In experiments on unstrained BN (F-43m), the volume is 5.91 Å³/atom (diffraction). We ran r2SCAN+rVV10 on BN in P-6m2 ((0001) in-plane biaxial strain of +1%) and found that its volume per atom is 8.9 A^3/atom. When Gd2OTe2 in P21/c is calculated with PBE+U, the maximum local spin moment is 6.880 μB. We ran DFT-LDA on ordered Sn0.25Si0.75O2 in Cmmm ([001] axis strained uniaxially by -1.6%) and found that its volume per atom is 8.6 A^3/atom. When LaMn7O12 (C2/m) is measured, the net moment is 0.2 μB/atom (a remanent moment, at a low temperature, by magnetisation measurements, on a polycrystal). We ran r2SCAN meta-GGA on monoclinic LaMn7O12 and found that its net spin moment is 1.40 μB/atom. When the lutetium boride LuB6 in Pm-3m is calculated with DFT-LDA, the D(E) averaged from about 0.2 eV below to about 0.2 eV above E_F is 0.113 states/eV per atom. We ran PET-MAD-S 1.6 (machine-learned potential) on rhombohedral CsGeBr3 in R3m (shear strain of +0.75% between the [0001] and [11-20] directions) and found that its energy difference ΔE with respect to the unstrained lattice is 0.066 meV/atom and its τ_shear is 0.074 GPa. When SnGe in P63mc is calculated with DFT (PBE), the C44 is 24.09 GPa, the ν_VRH is 0.237, the Vickers hardness (empirical model) is 4.405 GPa, the longitudinal sound speed in the polycrystalline material is 3.994 km/s, the isotropic aggregate V_S is 2.344 km/s and the Debye temperature Θ_D from the average sound velocity is 249.2 K. We ran DFT (PBEsol) on InGaAsSb in Cm (+3% (010) biaxial strain, out-of-plane dimension fixed) and found that its calculated E_g is 0.00 eV. We ran DFT (PBE) on intermetallic LuTmIn2 in Fm-3m and found that its volume per atom is 26.3 A^3/atom. We ran MACE-MPA-0 (machine-learned potential) on the scandium indium nitride Sc5InN6 in P-3m1 (remark: without LO-TO splitting) and found that its maximum zone-center phonon frequency (no LO-TO splitting) is 616 cm⁻¹. We ran DFT (PBEsol) on monoclinic Ag3VO4 ((001) in-plane biaxial strain of -1.5%) and found that its hole eff. mass (directional harmonic avg.) is 1.087 m_e, its energy difference ΔE with respect to the unstrained lattice is 1.086 meV/atom and its half-trace of the in-plane stress tensor (compression negative) is -0.845 GPa. We ran DFT (PBE) on La2NP in R-3m ((0001) in-plane biaxial strain of -0.5%) and found that its a-axis length is 3.965 Å, its c-axis lattice parameter is 20.00 Å, its density is 5.905 g/cc, its mean distance to the closest neighbouring atom is 2.778 Å, its shortest N–neighbor distance in the first coordination shell is 2.721 Å and its longest N–neighbour distance in the first coordination sphere is 2.721 Å. When B2NAs in P-4m2 (+1% (110) biaxial strain, out-of-plane dimension fixed) is calculated with HSE06 hybrid DFT, the calculated E_g is 0.92 eV. When Ag2GeO2 in C2/c ([001] axis strained uniaxially by +1%) is calculated with DFT (PBE), the calculated E_g is 1.26 eV. When VReS4 in P-6m2 is calculated with DFT (PBE), the D(E) averaged from about 0.2 eV below to about 0.2 eV above E_F is 0.892 states/eV per atom. We ran DFT (PBEsol) on Au3Br2I in I4/mmm and found that its volume per atom is 23.4 A^3/atom. We ran DFT-LDA on the yttrium scandium indium nitride YSc2InN4 in I-4m2 ((001) in-plane biaxial strain of +2%) and found that its volume per atom is 12.5 A^3/atom. Measurements on PbTiO3 (P4mm) find a volume of 12.68 Å³/atom (298 K, diffraction). When PbTiO3 in Amm2 is calculated with PW91, the volume per atom is 13.0 A^3/atom. We ran SevenNet-0 (machine-learned potential) on intermetallic FePtNi2 in Pmm2 (-4.5% (001) biaxial strain, out-of-plane dimension fixed) and found that its energy difference ΔE with respect to the unstrained lattice is 70.87 meV/atom and its half-trace of the in-plane stress tensor (compression negative) is -22.65 GPa. When Al4TeSeS2 in P3m1 is calculated with PBE+D3, the volume per atom is 24.9 A^3/atom. When C14 TiMn2 ((0001) in-plane biaxial strain of -1.5%) is calculated with DFT-LDA, the D(E) averaged from about 0.4 eV below to about 0.4 eV above E_F is 1.296 states/eV per atom, the energy difference ΔE with respect to the unstrained lattice is 5.711 meV/atom and the half-trace of the in-plane stress tensor (compression negative) is -5.858 GPa. We ran PET-MAD-S 1.6 (machine-learned potential) on ordered MgSe0.75Te0.25 in P3m1 and found that its C44 is 13.94 GPa, its ν_VRH is 0.339, its longitudinal sound speed in the polycrystalline material is 4.379 km/s, its isotropic aggregate V_S is 2.160 km/s and its Debye temperature Θ_D from the average sound velocity is 237.5 K. We ran DFT (PBEsol) on FePtPdNi in Pmmm (-0.75% biaxial strain in the (010) plane) and found that its D(E) averaged from about 0.2 eV below to about 0.2 eV above E_F is 0.916 states/eV per atom, its average Fermi velocity is 3.128 10⁵ m/s, its spin polarization around the Fermi energy is -55.49 %, its maximum local spin moment is 3.118 μB, its energy difference ΔE with respect to the unstrained lattice is 1.399 meV/atom and its half-trace of the in-plane stress tensor (compression negative) is -2.238 GPa. We ran PET-OMat-S (machine-learned potential) on In3Al2As3Bi2 in R3m (remark: without LO-TO splitting) and found that its maximum zone-center phonon frequency (no LO-TO splitting) is 329 cm⁻¹.